Simulation summary

We ran OFR2 on InNZr2 MAX phase and found that its mean atomic volume is 17 A^3/atom. We ran HSE06 on MgNb2O6 (C2/m) and found that its density ρ is 4.571 g/cm^3, its average nearest-neighbour interatomic distance is 1.863 Å, its a is 9.824 Å, its b-axis lattice constant is 3.746 Å, its cell length c is 6.677 Å and its cell angle beta (conventional cell) is 115.1 degrees. In the lab, MgNb2O6 (magnocolumbite, Pbcn) shows a density of 4.99 g/cm³. We ran LMBJ on AsAuBaSr (F-43m) (on the lattice of BaSrAuSb) and found that its calculated minimum direct band gap is 1.272 eV. We ran HSE06 on Rh3Ta2Y (P4/mmm) and found that its calculated E_gap is 0.0 eV. We ran PBEsol on OSr (P42/mnm) (on the lattice of BaO) and found that its calculated E_gap is 2.0 eV. Experiment gives unstrained OSr (Fm-3m) a band gap of 5.7 eV. We ran PBE0+SOC on Ag3NO3S (R3c) and found that its mean atomic volume is 15 A^3/atom. When Ag3NO3S (P213) is measured, the volume is 15.58 Å³/atom (diffraction). We ran r2SCAN on BiKO2 (C2/c) (+3% biaxial strain in the (010) plane) (remark: without LO-TO splitting) and found that its top zone-centre optical mode is 532 cm^-1. When CoFe2NiPt2 (P4mm) is calculated with HSE06 (remark: doubtful: the cell isn't fully relaxed), the calculated E_gap is 0.0 eV. When NbPdWZr (Immm) (-2% uniaxial strain along [010]) is calculated with PBEsol, the lowest q = 0 optical phonon frequency ν_opt (minus sign if imaginary) is 60.83 cm^-1. We ran LDA on LiRuZn2 (P4/mmm) and found that its mean atomic volume is 13 A^3/atom. When ordered Mn2In0.5Al0.5 (Cmmm) is calculated with r2SCAN (remark: without LO-TO splitting), the top zone-centre optical mode is 349 cm^-1. When VZn3 (P63/mmc) is calculated with LDA, the density of states within about 0.2 eV of the Fermi energy is 0.681 states/eV per atom, the spin polarisation near the Fermi level is 27.24 % and the largest local spin magnetic moment μ_spin is 0.598 μ_B.